Tl₂AuI₃Br₂ (P-1) by GW (G0W0@r2SCAN) → computed direct gap Eg,dir 1.168 eV
TiPt₂Al (P4/mmm) by WC → computed band gap 0.0 eV
KAg₂TlSe₂ (P-3m1) by r2SCAN → formation enthalpy -0.6 eV per atom
chalcopyrite CuGaTe₂ by HSE06 → computed direct gap Eg,dir 1.324 eV, hole effective mass (harmonic mean over directions) 0.221 m₀ [observed: band gap = 1.24 eV (at about 300 K); CuGaTe2 (I-42d): hole mass = 0.65 m_e (powder, doped, 300 K, density-of-states mass from measured Seebeck and Hall data)]
CuCN (P6mm), -1.2% biaxial strain parallel to (11-20) by PET-OMat-S+D3(BJ) (machine-learned potential) → mean atomic volume 14 Å³/atom
Nb2AgO6 (P-1) by PET-OMat-S (machine-learned potential) → bulk modulus 97 GPa
LaPdMnGe₂ (I-4m2), up-up-down spin configuration by PBEsol → near-Fermi-level density of states (DOS, window half-width ≈ 0.4 eV) 0.574 states/eV per atom, spin polarization near the Fermi level -1.53 %, max. atomic spin moment ms 3.247 μB
Pb₆GeSi₅ (P3m1) by PET-MAD-S 1.6 (machine-learned potential) → elastic constant C44 15.93 GPa, Hill-averaged Poisson ratio 0.331, longitudinal wave velocity of the polycrystalline aggregate 3.241 km/s, transverse elastic wave velocity in the polycrystal 1.627 km/s, elastic-constant Debye temperature TD 174.2 K